Q: What does r2SCAN give for Ag<sub>2</sub>AuAl [P4/mmm, tetragonal]?
A: The bulk modulus K is 118 GPa.

Task: estimate the r2SCAN+rVV10 result for SO<sub>3</sub> (sulfur trioxide) [P-42<sub>1</sub>c, tetragonal].
Answer: computed E<sub>gap</sub> 6.19 eV

Q: What does WC give for Zr2MoGe6 [C222]?
A: The computed E<sub>gap</sub> is 0.00 eV.

Q: What does PBEsol give for Nb<sub>3</sub>Mo<sub>13</sub> [Amm2, orthorhombic] (biaxial ε<sub>∥</sub> = -2.4%, (001) plane)?
A: The atomic volume is 15.3 Å³ per atom.

Task: estimate the PBEsol+SOC result for LaAgZn2 [Fm-3m].
Answer: atomic volume 19.9 Å³ per atom

Task: estimate the PET-OMat-S (machine-learned potential) result for Ti<sub>3</sub>Fe<sub>4</sub>Ga [P4/mmm, tetragonal] (biaxial ε<sub>∥</sub> = +4.5%, (001) plane).
Answer: atomic volume 13.5 Å³ per atom

Q: What does SevenNet-0 (machine-learned potential) give for MnIr2Si [Fm-3m]?
A: The atomic volume is 13.5 Å³ per atom.

Task: estimate the PET-OMat-S (machine-learned potential) result for Ta<sub>5</sub>Mn<sub>4</sub>Ir [P4/mmm, tetragonal] (+1.2% [110] uniaxial strain).
Answer: E<sub>strain</sub> 1.259 meV/atom and axial stress under uniaxial loading (tensile positive) 2.330 GPa

Task: estimate the HSE12 result for Zn5MnPt6 [Immm] (remark: not the ground state).
Answer: atomic volume 14.4 Å³ per atom

Q: What does rVV10 give for TaPt<sub>3</sub>Se<sub>8</sub> [C2/m, monoclinic]?
A: The atomic volume is 22.8 Å³ per atom.

Task: estimate the PBEsol result for Y<sub>4</sub>Pt<sub>4</sub>Ga [C2/m, monoclinic].
Answer: wavenumber of the lowest-lying optical phonon at the Brillouin zone centre (negative if imaginary) 59.55 1/cm

Q: What does r2SCAN give for ScWMo4 [C2/m] (+2% uniaxial strain along [001])?
A: The DOS within ~0.2 eV of E<sub>F</sub> is 0.670 states/eV per atom, the E<sub>strain</sub> is 5.994 meV/atom and the axial stress under uniaxial loading (tensile positive) is 5.771 GPa.

Q: What does SG4 give for ZrPd<sub>5</sub>In [P4/mmm, tetragonal]?
A: The wavenumber of the lowest-lying optical phonon at the Brillouin zone centre (negative if imaginary) is 106.8 1/cm.

Task: estimate the GW (G0W0@r2SCAN) result for MgZnGa2Al2O8 [Imm2] (-1.5% biaxial strain in the (001) plane, other dimensions held).
Answer: absorption edge at α = 10 μm⁻¹ 7.183 eV, optical reflectivity at a wavelength of 589 nm 6.856 %, refractive index at 589 nm 1.709, extinction coefficient k at 589 nm 0.000, refractive index at 193 nm 1.957 and extinction coefficient k at 193 nm 0.015

Task: estimate the PBE0 result for CsBrCl<sub>2</sub> (cesium dichlorobromide) [P6<sub>3</sub>/mmc, hexagonal].
Answer: computed smallest direct gap 4.685 eV

Q: What does LDA give for W<sub>2</sub>MoS<sub>4</sub>Te<sub>2</sub> [Cm, monoclinic] (remark: doubtful: it includes the strain energy of another functional's geometry)?
A: The enthalpy of formation is -0.74 eV per atom.

Task: estimate the LDA result for MnCuCo4Sn2 [P4/mmm, No. 123] (ε_biax = +0.75% in the (001) plane).
Answer: DOS within ~0.4 eV of E<sub>F</sub> 1.032 states/eV per atom, spin polarisation near the Fermi level -6.52 % and maximum site-projected spin moment 2.853 μB

Experiment gives unstrained KNbO3 (P4mm) a volume of 12.98 Å³/atom (diffraction).
Q: What does PET-OMAD-S (machine-learned potential) give for rhombohedral potassium niobate [R3m, rhombohedral] (biaxial ε<sub>∥</sub> = -3%, (11-20) plane)?
A: The atomic volume is 12.4 Å³ per atom.

Q: What does rev-vdW-DF2 give for InAlSe3 [Cmc21] (+3% biaxial strain in the (010) plane)?
A: The E<sub>strain</sub> is 13.90 meV/atom and the ⟨σ<sub>∥</sub>⟩ (tension positive) is 2.782 GPa.

Task: estimate the PET-OMAD-S (machine-learned potential) result for Cu2ZnGeS4 [P-42m].
Answer: shear modulus (VRH average) 33.40 GPa, Young's modulus (Voigt–Reuss–Hill average) 88.28 GPa, elastic stiffness constant C<sub>11</sub> 108.5 GPa, elastic stiffness constant C<sub>12</sub> 69.62 GPa, elastic stiffness constant C<sub>13</sub> 68.72 GPa and elastic stiffness constant C<sub>33</sub> 110.4 GPa

Q: What does RPA@r2SCAN give for TiMoS<sub>2</sub>Te<sub>2</sub> [P-6m2, hexagonal]?
A: The enthalpy of formation is -0.69 eV per atom.

Task: estimate the rev-vdW-DF2 result for GeBiSbSe<sub>4</sub> [Pm, monoclinic] (ordering with Pm symmetry, 67% of pairs unlike).
Answer: enthalpy of formation -0.29 eV per atom

Q: What does HSE06+D3 give for As<sub>2</sub>SSe<sub>2</sub> [R-3m, rhombohedral] (+2.4% [11-20] uniaxial strain)?
A: The atomic volume is 22.1 Å³ per atom.

Task: estimate the rev-vdW-DF2 result for WSnS<sub>2</sub>Se<sub>2</sub> [P3m1, trigonal].
Answer: enthalpy of formation -0.35 eV per atom